Computed values

We ran PET-OMAD-S (machine-learned potential) on ZrTi5N6 [C2/m] and found that its Hill shear modulus is 147.2 GPa and its Young's modulus E in the Hill approximation is 368.8 GPa.
When LaY2LuO6 [Cm] is calculated with MACE-MPA-0 (machine-learned potential), the Hill shear modulus is 52.40 GPa, the Young's modulus E in the Hill approximation is 137.1 GPa, the Poisson's ratio (Hill) is 0.308, the polycrystalline P-wave velocity is 5.316 km/s, the transverse wave speed c_T in a polycrystalline solid is 2.801 km/s and the Debye temperature from elastic wave velocities is 381.4 K.
We ran GFN1-xTB (tight binding) on ordered GaP0.75As0.25 [#6] and found that its Hill shear modulus is 35.62 GPa, its Young's modulus E in the Hill approximation is 90.64 GPa, its Poisson's ratio (Hill) is 0.272, its Vickers hardness (empirical model) is 5.379 GPa, its polycrystalline P-wave velocity is 5.296 km/s and its transverse wave speed c_T in a polycrystalline solid is 2.963 km/s.
We ran MACE-MPA-0 (machine-learned potential) on FeCoNi [#107] and found that its Hill shear modulus is 71.88 GPa, its Young's modulus E in the Hill approximation is 189.4 GPa, its single-crystal elastic constant C11 is 299.1 GPa, its single-crystal elastic constant C12 is 70.50 GPa, its single-crystal elastic constant C13 is 141.6 GPa and its single-crystal elastic constant C33 is 251.7 GPa. When FeCoNi (Fm-3m) is measured, the Young's modulus is 162 GPa (polycrystal). When FeCoNi (fcc, Fm-3m) is measured, the shear modulus is 62.1 GPa.
We ran PET-OMat-S (machine-learned potential) on ZrFe6Si6 [#191] (remark: not the ground state) and found that its Hill shear modulus is 91.34 GPa, its Young's modulus E in the Hill approximation is 234.8 GPa, its single-crystal elastic constant C11 is 282.5 GPa, its single-crystal elastic constant C12 is 152.8 GPa, its single-crystal elastic constant C13 is 97.33 GPa and its single-crystal elastic constant C33 is 386.3 GPa.
When ZrCrN2 [#164] is calculated with PET-OMat-S (machine-learned potential) (remark: not the ground state), the Hill shear modulus is 121.2 GPa, the Young's modulus E in the Hill approximation is 306.5 GPa, the single-crystal elastic constant C11 is 359.1 GPa, the single-crystal elastic constant C12 is 100.9 GPa, the single-crystal elastic constant C13 is 149.5 GPa and the single-crystal elastic constant C33 is 457.2 GPa.
When MoNbCN [#25] is calculated with PET-MAD-S 1.6 (machine-learned potential), the Hill shear modulus is 175.0 GPa, the Young's modulus E in the Hill approximation is 430.7 GPa, the Poisson's ratio (Hill) is 0.231, the polycrystalline P-wave velocity is 7.766 km/s, the transverse wave speed c_T in a polycrystalline solid is 4.596 km/s and the Debye temperature from elastic wave velocities is 686.4 K.
When ScZnInO4 [#160] is calculated with MACE-MPA-0+D3(BJ) (machine-learned potential), the Hill shear modulus is 49.05 GPa, the Young's modulus E in the Hill approximation is 131.7 GPa, the single-crystal elastic constant C11 is 225.1 GPa, the single-crystal elastic constant C12 is 138.8 GPa, the single-crystal elastic constant C13 is 83.69 GPa and the single-crystal elastic constant C33 is 201.8 GPa.
We ran Stillinger-Weber (force field) on ordered ZnS0.75Se0.25 [#156] and found that its Hill shear modulus is 28.46 GPa, its Young's modulus E in the Hill approximation is 76.71 GPa, its single-crystal elastic constant C11 is 120.3 GPa, its single-crystal elastic constant C12 is 64.08 GPa, its single-crystal elastic constant C13 is 63.23 GPa and its single-crystal elastic constant C33 is 133.9 GPa.
When Cd2MgTe3 [I-4m2] is calculated with PET-OMat-S (machine-learned potential), the Hill shear modulus is 12.58 GPa, the Young's modulus E in the Hill approximation is 33.67 GPa, the single-crystal elastic constant C11 is 55.58 GPa, the single-crystal elastic constant C12 is 19.79 GPa, the single-crystal elastic constant C13 is 29.48 GPa and the single-crystal elastic constant C33 is 43.77 GPa.
We ran MACE-MPA-0 (machine-learned potential) on Au2CuInSn4 [#10] and found that its Hill shear modulus is 11.17 GPa, its Young's modulus E in the Hill approximation is 31.37 GPa, its Poisson's ratio (Hill) is 0.405, its polycrystalline P-wave velocity is 2.796 km/s, its transverse wave speed c_T in a polycrystalline solid is 1.119 km/s and its Debye temperature from elastic wave velocities is 130.2 K.
We ran rev-vdW-DF2 on LiCl [F-43m] and found that its Hill shear modulus is 8.23 GPa, its Young's modulus E in the Hill approximation is 22.20 GPa, its single-crystal elastic constant C11 is 30.18 GPa, its single-crystal elastic constant C12 is 21.58 GPa and its single-crystal elastic constant C44 is 12.69 GPa. As measured, LiCl (NaCl structure, Fm-3m) has a Young's modulus of 47.97 GPa (polycrystal, 298 K, Voigt-Reuss-Hill average of single-crystal constants, from single-crystal elastic constants). As measured, LiCl (rock salt, Fm-3m) has a shear modulus of 19.26 GPa (295 K, Hill average of measured single-crystal constants, ultrasonic pulse).
When Ti4AlSi3 [#139] is calculated with PET-MAD-S 1.6 (machine-learned potential), the Hill shear modulus is 38.30 GPa, the Young's modulus E in the Hill approximation is 104.4 GPa, the Poisson's ratio (Hill) is 0.363, the polycrystalline P-wave velocity is 6.466 km/s, the transverse wave speed c_T in a polycrystalline solid is 2.996 km/s and the Debye temperature from elastic wave velocities is 409.9 K.
When Cs4ZrGeCl12 [#166] is calculated with PET-OMat-S (machine-learned potential), the Hill shear modulus is 4.07 GPa, the Young's modulus E in the Hill approximation is 10.58 GPa, the single-crystal elastic constant C11 is 14.02 GPa, the single-crystal elastic constant C12 is 5.88 GPa, the single-crystal elastic constant C13 is 5.67 GPa and the single-crystal elastic constant C33 is 16.06 GPa.
When Hf2NbO6 [#164] is calculated with MACE-MPA-0 (machine-learned potential), the Hill shear modulus is 101.2 GPa, the Young's modulus E in the Hill approximation is 269.9 GPa, the single-crystal elastic constant C11 is 413.9 GPa, the single-crystal elastic constant C12 is 180.4 GPa, the single-crystal elastic constant C13 is 234.0 GPa and the single-crystal elastic constant C33 is 324.9 GPa.
When Cd2HgSe3 [#156] is calculated with Stillinger-Weber (force field), the Hill shear modulus is 26.62 GPa, the Young's modulus E in the Hill approximation is 68.38 GPa, the single-crystal elastic constant C11 is 91.34 GPa, the single-crystal elastic constant C12 is 35.09 GPa, the single-crystal elastic constant C13 is 32.21 GPa and the single-crystal elastic constant C33 is 94.26 GPa.
When SnS [#225] (using the GeS cell parameters) is calculated with DFT (r2SCAN), the Hill shear modulus is 32.55 GPa, the Young's modulus E in the Hill approximation is 90.19 GPa, the single-crystal elastic constant C11 is 327.6 GPa, the single-crystal elastic constant C12 is 33.27 GPa and the Poisson's ratio (Hill) is 0.386. In experiments on unstrained SnS (Pnma), the shear modulus is 23.11 GPa (polycrystal, 97% dense, ultrasonic speeds), the Young's modulus is 39.6 GPa (ultrasonic pulse echo) and the Poisson's ratio is 0.37 (ultrasonic pulse echo).
When ordered Sn0.5Si0.5O2 [#164] is calculated with SevenNet-0 (machine-learned potential), the Hill shear modulus is 25.89 GPa, the Young's modulus E in the Hill approximation is 71.43 GPa, the single-crystal elastic constant C11 is 127.9 GPa, the single-crystal elastic constant C12 is 74.13 GPa, the single-crystal elastic constant C13 is 75.01 GPa and the single-crystal elastic constant C33 is 205.1 GPa.
We ran MACE-MPA-0 (machine-learned potential) on HfWSi4 [#22] and found that its Hill shear modulus is 111.3 GPa and its Young's modulus E in the Hill approximation is 278.6 GPa.
We ran DFT (LDA) on BP [P-6m2] and found that its Hill shear modulus is 48.68 GPa, its Young's modulus E in the Hill approximation is 120.0 GPa, its single-crystal elastic constant C11 is 427.7 GPa, its single-crystal elastic constant C12 is 128.3 GPa and its single-crystal elastic constant C13 is -0.10 GPa. In the lab, BP (F-43m) shows a shear modulus of 136 GPa and a Young's modulus of 324 GPa.
We ran PET-OMat-S (machine-learned potential) on omega-Ta and found that its Hill shear modulus is 38.05 GPa, its Young's modulus E in the Hill approximation is 106.8 GPa, its single-crystal elastic constant C11 is 296.8 GPa, its single-crystal elastic constant C12 is 168.5 GPa, its single-crystal elastic constant C13 is 68.90 GPa and its single-crystal elastic constant C33 is 472.3 GPa. In the lab, Ta (Im-3m) shows a shear modulus of 69 GPa (0 K) and a Young's modulus of 186 GPa (wire).
When TiCoNi3Si10 [#160] is calculated with PET-OMat-S (machine-learned potential), the Hill shear modulus is 53.81 GPa, the Young's modulus E in the Hill approximation is 142.8 GPa, the single-crystal elastic constant C11 is 208.6 GPa, the single-crystal elastic constant C12 is 115.8 GPa, the single-crystal elastic constant C13 is 92.06 GPa and the single-crystal elastic constant C33 is 222.3 GPa.
We ran optB88-vdW on MoSSe [#186] and found that its Hill shear modulus is 36.03 GPa, its Young's modulus E in the Hill approximation is 88.08 GPa, its single-crystal elastic constant C11 is 187.1 GPa, its single-crystal elastic constant C12 is 48.92 GPa and its single-crystal elastic constant C13 is 12.02 GPa.
When InGaSe3 [#155] (using the InGaS3 cell parameters) is calculated with DFT (r2SCAN), the Hill shear modulus is 27.81 GPa, the Young's modulus E in the Hill approximation is 78.19 GPa, the single-crystal elastic constant C11 is 188.4 GPa, the single-crystal elastic constant C12 is 130.2 GPa and the single-crystal elastic constant C13 is 109.2 GPa.